DFT results

Hg2SiTe4 (space group I-4), Zn substituting for Hg (site 2 of 2), 1 in 10 / r²SCAN / calculated largest Eg near the Fermi energy: 0.932 eV / calculated energy separation between the highest filled and lowest empty states: 0.932 eV
Ba₃WO₆ (space group C2/m), Rb_Ba (5-fold site), 1 in 12 / PBEsol (remark: doubtful: the moment doesn't fit the electron count, so bands are partly filled on this k-mesh) / calculated largest Eg near the Fermi energy: 2.760 eV / calculated energy separation between the highest filled and lowest empty states: 0.000 eV
Cd₃HgTe₄ (space group Pmm2), Cd_Hg⁰, 32-atom cell / HLE17 / calculated largest Eg near the Fermi energy: 0.980 eV / calculated energy separation between the highest filled and lowest empty states: 0.980 eV; vs measured: Cd0.75Hg0.25Te (alloy, F-43m): optical gap 1.03 eV (film, electrodeposited, annealed at 300 C, optical absorption)
chalcopyrite ZnSiP2 (space group I-42d), Co substituting for Zn, 1 in 8 / HSE06 / calculated largest Eg near the Fermi energy: 1.649 eV / calculated energy separation between the highest filled and lowest empty states: 1.649 eV / total spin moment per cell: 3 μB / largest local spin magnetic moment μ_spin: 2.375 μB; vs measured: ZnSiP2 (chalcopyrite, I-42d): band gap 2.1 eV (earlier experiments on single crystals)
Fr2AgGaF6 (space group Fm-3m) / B3PW91 / calculated largest Eg near the Fermi energy: 4.968 eV / calculated energy separation between the highest filled and lowest empty states: 4.968 eV
Hf₂Sn₂PtSe₁₀, nanosheet / HSE12 / calculated largest Eg near the Fermi energy: 1.755 eV / calculated energy separation between the highest filled and lowest empty states: 1.755 eV
15R-ZnS (space group R3m) / HSE06 / calculated largest Eg near the Fermi energy: 3.451 eV / calculated energy separation between the highest filled and lowest empty states: 3.451 eV; vs measured: ZnS (F-43m): band gap 3.7 eV (295 K, optical transmission)
MgCd₂Zn₃O₆ (space group Pm), Hᵢ⁰, 24-atom cell / vdW-DF-cx / calculated largest Eg near the Fermi energy: 0.221 eV / calculated energy separation between the highest filled and lowest empty states: 0.000 eV
HfSe3 (space group P21/m), Ce substituting for Hf, 1 in 8 / r²SCAN / calculated largest Eg near the Fermi energy: 0.730 eV / calculated energy separation between the highest filled and lowest empty states: 0.730 eV; vs measured: undoped HfSe3 (ZrSe3 type, P21/m): optical gap 1.02 eV (diffuse reflectance spectroscopy)
wolframite-type NiMoO₄ / TM (remark: not the ground state) / calculated largest Eg near the Fermi energy: 0.828 eV / calculated energy separation between the highest filled and lowest empty states: 0.828 eV; vs measured: band gap 1.7 eV (polycrystal, 295 K, optical reflectance edge)
SnGe₄SiN₈ (space group F4̄3m), V_N⁰ (next to 3 Ge and 1 Si), 28-atom cell / HSE06 / calculated largest Eg near the Fermi energy: 0.326 eV / calculated energy separation between the highest filled and lowest empty states: 0.000 eV
BaSr₂AlO₄F (space group I4/mcm) / optB88-vdW / calculated largest Eg near the Fermi energy: 4.603 eV / calculated energy separation between the highest filled and lowest empty states: 4.603 eV
ScNbPt₂Sn₂ (space group Pmn2₁) / SOGGA11-X / calculated largest Eg near the Fermi energy: 2.171 eV / calculated energy separation between the highest filled and lowest empty states: 2.171 eV
Ba₄Au₂AsP (space group P2/m), Si_P, 1 in 4 / HSE06 / calculated largest Eg near the Fermi energy: 0.481 eV / calculated energy separation between the highest filled and lowest empty states: 0.481 eV / total spin moment per cell: 1 μB / largest local spin magnetic moment μ_spin: 0.558 μB
wurtzite InP, Mn_In, 1 in 18 / DD-PBE0 / calculated largest Eg near the Fermi energy: 0.713 eV / total spin moment per cell: 4 μB / largest local spin magnetic moment μ_spin: 3.965 μB; vs measured: InP (P63mc): band gap 1.42 eV (nanostructure, 300 K, photoluminescence)
Cd5Zn5S8Se2 (space group Cm) / B1WC / calculated largest Eg near the Fermi energy: 2.088 eV / calculated energy separation between the highest filled and lowest empty states: 2.088 eV
Mg₃MnN₃ (space group P3̄), Hᵢ⁰, 42-atom cell / PBEsol+SOC / calculated largest Eg near the Fermi energy: 0.304 eV / calculated energy separation between the highest filled and lowest empty states: 0.304 eV
WMoSSe₃ (space group P6̄m2) / r²SCAN / calculated largest Eg near the Fermi energy: 0.680 eV / calculated energy separation between the highest filled and lowest empty states: 0.680 eV
wurtz-stannite MgCu₂SiS₄, Mo_Mg, 1 in 4 / HSE06 / calculated largest Eg near the Fermi energy: 1.391 eV / calculated energy separation between the highest filled and lowest empty states: 1.391 eV / total spin moment per cell: 2 μB / largest local spin magnetic moment μ_spin: 1.345 μB; vs measured: undoped MgCu2SiS4 (orthorhombic, Pmn21): band gap 3.2 eV
ZrGeO₄ (space group I4₁/a), Si_Ge, 25% Si / SCAN / calculated largest Eg near the Fermi energy: 4.510 eV / calculated energy separation between the highest filled and lowest empty states: 4.510 eV
Rb₃BiF₆ (space group R3) / WC / calculated largest Eg near the Fermi energy: 4.976 eV / calculated energy separation between the highest filled and lowest empty states: 4.976 eV
RbFeS2 (space group Immm), Mg substituting for Fe, 1 in 8 / HSE06 / calculated largest Eg near the Fermi energy: 1.560 eV / calculated energy separation between the highest filled and lowest empty states: 0.375 eV / total spin moment per cell: 4 μB / largest local spin magnetic moment μ_spin: 3.700 μB
chalcopyrite AgGaSe2 (space group I-42d), P substituting for Se, 1 in 16 / PBEsol / calculated largest Eg near the Fermi energy: 0.215 eV / calculated energy separation between the highest filled and lowest empty states: 0.000 eV; vs measured: undoped AgGaSe2 (I-42d): band gap 1.83 eV (polycrystal, 10 K, photoluminescence)
Zr₃SnO₈ (space group P4̄3m), Hf_Zr, 1 in 12 / DD-r2SCANH / calculated largest Eg near the Fermi energy: 6.374 eV / calculated energy separation between the highest filled and lowest empty states: 6.374 eV
In₂AlPAs₂ (space group P1), Asᵢ⁰, 24-atom cell / HSE06 / calculated largest Eg near the Fermi energy: 0.364 eV / calculated energy separation between the highest filled and lowest empty states: 0.000 eV
GaPSe₄ (space group P1̄), S_Se (site 2 of 4), 1 in 24 / HISS / calculated largest Eg near the Fermi energy: 2.147 eV / calculated energy separation between the highest filled and lowest empty states: 2.147 eV
HfSn₃S₆Se₂ (space group P3m1), V_S⁰ (site 2 of 6), 36-atom cell / HSE06+D3(BJ) / calculated largest Eg near the Fermi energy: 1.224 eV / calculated energy separation between the highest filled and lowest empty states: 1.224 eV
W₃MoSe₈ (space group P6̄m2), Te_Se (site 4 of 4), 1 in 24 / HSE06+D3(BJ) / calculated largest Eg near the Fermi energy: 1.295 eV / calculated energy separation between the highest filled and lowest empty states: 1.295 eV
WN₂ (space group Fd3̄m) / BLYP / calculated largest Eg near the Fermi energy: 0.682 eV / calculated energy separation between the highest filled and lowest empty states: 0.682 eV
ScSb₃Se₆ (space group P1), Sc_Sb⁰ (site 3 of 3), 30-atom cell / HSE06+D3(BJ) / calculated largest Eg near the Fermi energy: 0.928 eV / calculated energy separation between the highest filled and lowest empty states: 0.928 eV
wolframite-type ScNbO₄ (space group P2/c), Hf_Nb, 1 in 4 / HSE06 / calculated largest Eg near the Fermi energy: 4.519 eV / calculated energy separation between the highest filled and lowest empty states: 0.264 eV / total spin moment per cell: 1 μB / largest local spin magnetic moment μ_spin: 0.222 μB; vs measured: undoped ScNbO4 (monoclinic wolframite-type, P2/c): band gap 4.8 eV (powder, UV-vis diffuse reflectance)
Li₂H₂Zn₂C₂SeO₇ (space group Cm), far pair / HSE06 / calculated largest Eg near the Fermi energy: 4.168 eV / calculated energy separation between the highest filled and lowest empty states: 4.168 eV / energy change ΔE on forming the pair from isolated defects: -0.468 eV